Computed values

scheelite ZrGeO4 / rev-vdW-DF2 / energy of formation -2.72 eV/atom
wurtzite CdSe / LAK / energy of formation -0.84 eV/atom; vs experiment: formation enthalpy -32.6 kcal/mol, or -0.707 eV/atom (300 K)
Gd5Si3 (space group P63/mcm) / PET-OMATPES (a learned potential that was trained on r2SCAN), at its own relaxed structure and not DFT's / energy of formation -0.72 eV/atom
NaCl-type RbI / PET-OMATPES (a learned potential that was trained on r2SCAN), at its own relaxed structure and not DFT's / energy of formation -1.78 eV/atom; vs experiment: formation enthalpy -328.7 kJ/mol, or -1.703 eV/atom (298 K)
gamma-CuI (space group F-43m, No. 216) / rev-vdW-DF2 / energy of formation -0.13 eV/atom; vs experiment: formation enthalpy -67.8 kJ/mol (298.15 K)
D022 TaPd3 / RPBE / energy of formation -0.46 eV/atom; vs experiment: formation enthalpy -144.4 kJ/mol (direct synthesis calorimetry at 1473 K)
Fe2Ge3 (space group P-4c2) / vdW-DF2 / energy of formation 0.14 eV/atom
AuSe (space group C2/m, No. 12) / optB86b-vdW / energy of formation -0.05 eV/atom; vs experiment: formation enthalpy -8.36 kJ/mol (with 3–5% of the gold replaced by silver, at 298 K, by solid-state galvanic cells)
stannite Cu2ZnSnSe4 / optB86b-vdW / energy of formation -0.36 eV/atom; vs experiment: Cu2ZnSnSe4 (I-4): formation enthalpy -392 kJ/mol (calorimetry of direct synthesis from the elements)
Ag5IO6 (space group R-3c, No. 167) / vdW-DF-cx / energy of formation -0.21 eV/atom
CdO (space group Fm-3m, No. 225) / vdW-DF2 / energy of formation -1.20 eV/atom; vs experiment: formation enthalpy -258.2 kJ/mol (fcc, 298 K)
AlCl3 (space group C2/m, No. 12) / MACE-MPA-0 (a learned potential that was trained on PBE), at its own relaxed structure and not DFT's / energy of formation -1.50 eV/atom; vs experiment: formation enthalpy -704.2 kJ/mol (298.15 K)
LuNi2B2C (space group I4/mmm, No. 139) / r2SCAN+rVV10 / energy of formation -0.56 eV/atom
infinite-layer LaNiO2 / optB86b-vdW / energy of formation -2.35 eV/atom
hexagonal MgB2 / vdW-DF-cx / energy of formation -0.16 eV/atom; vs experiment: formation enthalpy -13.3 kcal/mol (298 K)
NaCl-type TbN / HSE06+D3 / energy of formation -1.94 eV/atom; vs experiment: formation enthalpy -350 kJ/mol (powder, 298 K, oxide melt solution calorimetry)
BiMnO3 (space group C2/c, No. 15) / PBE+U / energy of formation -1.70 eV/atom
La3S4 (space group I-43d, No. 220) / PBE+D3 / energy of formation -2.29 eV/atom; vs experiment: formation enthalpy -401 kcal/mol (298 K)
Ni2TiIn (space group Fm-3m) / DFT-PBE / energy of formation -0.35 eV/atom; vs experiment: formation enthalpy -114 kJ/mol (298 K, direct reaction calorimetry)
D022 TaAl3 (space group I4/mmm, No. 139) / BEEF-vdW, with its ensemble's spread / energy of formation -0.33 eV/atom; vs experiment: formation enthalpy -0.283 eV/atom (298 K)
Rb3Ta2AsS11 (space group Cc) / MS2 / energy of formation -0.92 eV/atom
baghdadite (Ca3ZrSi2O9) / r2SCANh / energy of formation -3.42 eV/atom
Cs2W3O9(TeO3) (space group P63, No. 173) / r2SCANh / energy of formation -2.16 eV/atom
CsInCl3 (space group I4/m, No. 87) / DFT-PBEsol / energy of formation -1.52 eV/atom